Mg$_2$Ge$_5$ZnO$_8$ (P4mm, no. 99) | hybrid DFT (HSE06) | theoretical energy gap 1.26 eV
Pd$_5$Ti$_2$Zr (Imm2, no. 44) | hybrid DFT (HSE06) | theoretical energy gap 0.00 eV
iron(II) sulfide (P6$_3$/mmc, no. 194) | WC | theoretical energy gap 0.00 eV; vs measured: FeS (P-62c): band gap = 0.1 eV (p-type)
Al$_6$In$_2$As$_7$Sb (P3m1, no. 156) | rSCAN (remark: doubtful: the gap is so narrow that the bands may be crossed or inverted) | theoretical energy gap 0.05 eV
CuO2F (C2221), -1% biaxial strain in the (001) plane | HLE17 | theoretical energy gap 0.00 eV
LiICl$_2$ (P6$_3$/mmc, no. 194) | hybrid DFT (HSE06) | theoretical energy gap 2.10 eV
WC-type tungsten mononitride, shear strain of +4.5% between the [0001] and [1$\bar{1}$00] directions | WC | theoretical energy gap 0.00 eV
Ga5P3As2 (C2), +3.38% shear strain between [010] and [001] | DFT (PBEsol) | theoretical energy gap 0.97 eV; vs measured: unstrained GaAs0.4P0.6 (alloy, F-43m): band gap = 2.1 eV (300 K)